DFT results

As8S14 (P-1) was studied in r2SCAN+rVV10, where its average volume per atom equals 24.4 Å³ per atom.
Pb5Mg7Rb6 (I4mm, #107) was studied in r²SCAN, where its average volume per atom equals 39.0 Å³ per atom.
Within GGA-PBE, Cs3FeBr5 (I4/mcm) is found to have an average volume per atom of 42.1 Å³ per atom.
In the lab, Ga3CuLa (I4mm) shows a volume of 19.17 Å³/atom (293 K, diffraction). Within r²SCAN, Ga3CuLa (I4mm, #107) is found to have an average volume per atom of 19.1 Å³ per atom.
Within r²SCAN, InHgPd2 (P4/mmm, #123) is found to have an average volume per atom of 17.5 Å³ per atom.
Within r²SCAN, Ni8VS8 (Fm-3m) is found to have an average volume per atom of 14.6 Å³ per atom.
Measurements on CoBaO2 (P3121) find a volume of 16.62 Å³/atom (diffraction). CoBaO2 (P21/c, #14) was studied in r2SCAN+U, where its average volume per atom equals 16.7 Å³ per atom.
Rb2PH2 (Cm) was studied in r²SCAN, where its average volume per atom equals 26.7 Å³ per atom.